Simulation summary

Within MACE-MPA-0 (machine-learned potential), Cu7 Pt2 (Immm) is found to have a VRH shear modulus G of 52.78 GPa, a Hill Young's modulus E_H of 142.1 GPa, a Hill-averaged Poisson ratio of 0.346, a longitudinal acoustic velocity (polycrystalline average) of 4.342 km s⁻¹, a transverse acoustic velocity v_T in polycrystalline form of 2.105 km s⁻¹ and a Debye temperature Θ_D from the average sound velocity of 300.0 K.

Within PET-OMat-S (machine-learned potential), Al2 Co6 Ga1 Zn3 (Cmmm) is found to have a VRH shear modulus G of 90.97 GPa, a Hill Young's modulus E_H of 230.7 GPa, a Hill-averaged Poisson ratio of 0.268, a longitudinal acoustic velocity (polycrystalline average) of 6.027 km s⁻¹, a transverse acoustic velocity v_T in polycrystalline form of 3.393 km s⁻¹ and a Debye temperature Θ_D from the average sound velocity of 493.7 K.

GdC₂ (gadolinium dicarbide) (C2/c) was studied in PET-OMat-S (machine-learned potential), where its VRH shear modulus G equals 44.29 GPa, its Hill Young's modulus E_H equals 113.7 GPa, its Hill-averaged Poisson ratio equals 0.284, its longitudinal acoustic velocity (polycrystalline average) equals 4.644 km s⁻¹, its transverse acoustic velocity v_T in polycrystalline form equals 2.551 km s⁻¹ and its Debye temperature Θ_D from the average sound velocity equals 345.3 K.

Within PET-OMat-S (machine-learned potential), P1 Rh1 Y1 (I4₁md) is found to have a VRH shear modulus G of 34.52 GPa, a Hill Young's modulus E_H of 95.48 GPa, a second-order elastic constant C11 of 164.6 GPa, a second-order elastic constant C12 of 96.80 GPa, a second-order elastic constant C13 of 132.6 GPa and a second-order elastic constant C33 of 213.9 GPa.

Ag3 In1 Sb2 (Cmcm) was studied in PET-OMAD-S (machine-learned potential), where its VRH shear modulus G equals 13.82 GPa, its Hill Young's modulus E_H equals 38.87 GPa, its Hill-averaged Poisson ratio equals 0.406, its longitudinal acoustic velocity (polycrystalline average) equals 3.241 km s⁻¹, its transverse acoustic velocity v_T in polycrystalline form equals 1.288 km s⁻¹ and its Debye temperature Θ_D from the average sound velocity equals 153.6 K.

Ba3 Cu1 Fe2 O8 (Pmmm) was studied in CHGNet 0.3.0 (machine-learned potential), where its VRH shear modulus G equals 45.10 GPa, its Hill Young's modulus E_H equals 117.1 GPa, its Hill-averaged Poisson ratio equals 0.299, its longitudinal acoustic velocity (polycrystalline average) equals 5.096 km s⁻¹, its transverse acoustic velocity v_T in polycrystalline form equals 2.730 km s⁻¹ and its Debye temperature Θ_D from the average sound velocity equals 376.4 K.

Sb2 W1 Zr6 (P6̄2m) was studied in PET-OMat-S (machine-learned potential), where its VRH shear modulus G equals 43.01 GPa, its Hill Young's modulus E_H equals 114.0 GPa, its second-order elastic constant C11 equals 162.3 GPa, its second-order elastic constant C12 equals 86.27 GPa, its second-order elastic constant C13 equals 86.24 GPa and its second-order elastic constant C33 equals 136.9 GPa.

B2 Mo1 V1 (Cm) was studied in PET-OMat-S (machine-learned potential), where its VRH shear modulus G equals 198.9 GPa, its Hill Young's modulus E_H equals 482.8 GPa, its Γ-point frequency of the computational cell's topmost phonon branch equals 732.9 cm-1, its relative energy E_rel (reference: Amm2 ordering) equals 11.24 meV/atom, its Hill-averaged Poisson ratio equals 0.213 and its longitudinal acoustic velocity (polycrystalline average) equals 8.731 km s⁻¹.

Within DFT (LDA), Bi1 Ga1 Te2 (R3̄m) is found to have a VRH shear modulus G of 32.54 GPa, a Hill Young's modulus E_H of 78.78 GPa, a second-order elastic constant C11 of 86.23 GPa, a second-order elastic constant C12 of 16.08 GPa, a second-order elastic constant C13 of 33.44 GPa and a second-order elastic constant C33 of 69.76 GPa.

RbAuCl₄ (rubidium tetrachloroaurate(III)) (P2₁/c) was studied in PET-OMAD-S+D3(BJ) (machine-learned potential), where its VRH shear modulus G equals 5.53 GPa, its Hill Young's modulus E_H equals 14.71 GPa, its Hill-averaged Poisson ratio equals 0.329, its longitudinal acoustic velocity (polycrystalline average) equals 2.235 km s⁻¹, its transverse acoustic velocity v_T in polycrystalline form equals 1.127 km s⁻¹ and its Debye temperature Θ_D from the average sound velocity equals 125.5 K.

Within MACE-MPA-0 (machine-learned potential), PbTe (lead monotelluride) (Fm3̄m) (on the lattice of InTe) is found to have a VRH shear modulus G of 24.68 GPa, a Hill Young's modulus E_H of 66.37 GPa, a second-order elastic constant C11 of 163.5 GPa, a second-order elastic constant C12 of 25.01 GPa, a second-order elastic constant C44 of 10.23 GPa and a Hill-averaged Poisson ratio of 0.345. When unstrained PbTe (Fm-3m) is measured, the shear modulus is 21.1 GPa (300 K, from measured sound speeds, ultrasonic pulse-echo) and the Poisson's ratio is 0.26. When unstrained PbTe (altaite, Fm-3m) is measured, the C11 is 107.95 GPa (298 K). When unstrained PbTe (cubic, Fm-3m) is measured, the Young's modulus is 56 GPa (polycrystal, 293 K). When unstrained PbTe (rock salt, Fm-3m) is measured, the C44 is 13 GPa (300 K). When unstrained PbTe (Fm-3m) is measured, the C12 is 7 GPa (single crystal, 300 K).

Within PET-OMat-S (machine-learned potential), Ca2 Ni3 P1 (R3̄m) is found to have a VRH shear modulus G of 37.03 GPa, a Hill Young's modulus E_H of 97.91 GPa, a second-order elastic constant C11 of 166.7 GPa, a second-order elastic constant C12 of 59.57 GPa, a second-order elastic constant C13 of 59.63 GPa and a second-order elastic constant C33 of 137.3 GPa.

BaAlCuTe2Se (Cmc21) was studied in PET-OMat-S (machine-learned potential), where its VRH shear modulus G equals 10.01 GPa, its Hill Young's modulus E_H equals 25.58 GPa, its Hill-averaged Poisson ratio equals 0.277, its longitudinal acoustic velocity (polycrystalline average) equals 2.408 km s⁻¹, its transverse acoustic velocity v_T in polycrystalline form equals 1.337 km s⁻¹ and its Debye temperature Θ_D from the average sound velocity equals 146.4 K.

Within MACE-MPA-0 (machine-learned potential), H3 Ru1 (Pm3̄m) (on the lattice of FeH3) is found to have a VRH shear modulus G of 189.1 GPa, a Hill Young's modulus E_H of 506.8 GPa, a second-order elastic constant C11 of 1063 GPa, a second-order elastic constant C12 of 260.9 GPa, a second-order elastic constant C44 of 108.2 GPa and a Hill-averaged Poisson ratio of 0.340.

Within PET-OMat-S (machine-learned potential), Co1 Pb2 (C2/m) is found to have a VRH shear modulus G of 17.38 GPa, a Hill Young's modulus E_H of 46.39 GPa, a Hill-averaged Poisson ratio of 0.335, a longitudinal acoustic velocity (polycrystalline average) of 2.470 km s⁻¹, a transverse acoustic velocity v_T in polycrystalline form of 1.231 km s⁻¹ and a Debye temperature Θ_D from the average sound velocity of 144.9 K.

Within SevenNet-0 (machine-learned potential), Cl6 Cs1 V1 (F4̄3m) is found to have a VRH shear modulus G of 2.56 GPa, a Hill Young's modulus E_H of 7.00 GPa, a relative total energy (R3̄m phase taken as zero) of -29.99 meV/atom, a Hill-averaged Poisson ratio of 0.368, a longitudinal acoustic velocity (polycrystalline average) of 2.253 km s⁻¹ and a transverse acoustic velocity v_T in polycrystalline form of 1.031 km s⁻¹.

Fe4Pt3Pd2 (C2/m) was studied in SevenNet-0 (machine-learned potential), where its VRH shear modulus G equals 47.08 GPa, its Hill Young's modulus E_H equals 129.6 GPa, its Hill-averaged Poisson ratio equals 0.377, its longitudinal acoustic velocity (polycrystalline average) equals 4.196 km s⁻¹, its transverse acoustic velocity v_T in polycrystalline form equals 1.868 km s⁻¹ and its Debye temperature Θ_D from the average sound velocity equals 260.6 K.

Within DFT-r2SCAN, Mg3Hg2Se2Te3 (Imm2) is found to have a VRH shear modulus G of 13.94 GPa, a Hill Young's modulus E_H of 37.67 GPa, a Hill-averaged Poisson ratio of 0.351, a longitudinal acoustic velocity (polycrystalline average) of 3.388 km s⁻¹ and a transverse acoustic velocity v_T in polycrystalline form of 1.622 km s⁻¹.

C6 Si2 V3 W1 (P3m1) was studied in MACE-MPA-0 (machine-learned potential), where its VRH shear modulus G equals 61.29 GPa, its Hill Young's modulus E_H equals 165.0 GPa, its second-order elastic constant C11 equals 278.0 GPa, its second-order elastic constant C12 equals 120.0 GPa, its second-order elastic constant C13 equals 134.1 GPa and its second-order elastic constant C33 equals 277.5 GPa.

Within PET-OMat-S (machine-learned potential), Ni2 Si4 V1 Zr1 (P4mm) is found to have a VRH shear modulus G of 87.17 GPa, a Hill Young's modulus E_H of 218.0 GPa, a second-order elastic constant C11 of 245.8 GPa, a second-order elastic constant C12 of 119.2 GPa, a second-order elastic constant C13 of 99.71 GPa and a second-order elastic constant C33 of 194.0 GPa.

Co2 Mn1 Pd1 (P4/nmm) was studied in PET-OMat-S (machine-learned potential), where its VRH shear modulus G equals 73.42 GPa, its Hill Young's modulus E_H equals 189.6 GPa, its second-order elastic constant C11 equals 215.8 GPa, its second-order elastic constant C12 equals 106.1 GPa, its second-order elastic constant C13 equals 130.4 GPa and its second-order elastic constant C33 equals 198.5 GPa.

Cd1 Fe1 Mg5 (Ama2) was studied in SevenNet-l3i5 (machine-learned potential) (remark: not the ground state), where its VRH shear modulus G equals 11.09 GPa, its Hill Young's modulus E_H equals 30.64 GPa, its Hill-averaged Poisson ratio equals 0.381, its longitudinal acoustic velocity (polycrystalline average) equals 4.138 km s⁻¹, its transverse acoustic velocity v_T in polycrystalline form equals 1.814 km s⁻¹ and its Debye temperature Θ_D from the average sound velocity equals 223.2 K.

Within MACE-MPA-0 (machine-learned potential), Ge1 Si3 (P4̄m2) (on the lattice of SnSi3) is found to have a VRH shear modulus G of 37.63 GPa, a Hill Young's modulus E_H of 87.92 GPa, a second-order elastic constant C11 of 104.3 GPa, a second-order elastic constant C12 of 11.17 GPa, a second-order elastic constant C13 of 23.15 GPa and a second-order elastic constant C33 of 75.56 GPa.

Bi1 K4 Na2 P1 (P6̄m2) (on the lattice of K4Na2AsBi) was studied in PET-MAD-S 1.6 (machine-learned potential), where its VRH shear modulus G equals 8.79 GPa, its Hill Young's modulus E_H equals 21.61 GPa, its second-order elastic constant C11 equals 26.79 GPa, its second-order elastic constant C12 equals 9.75 GPa, its second-order elastic constant C13 equals 6.36 GPa and its second-order elastic constant C33 equals 22.10 GPa.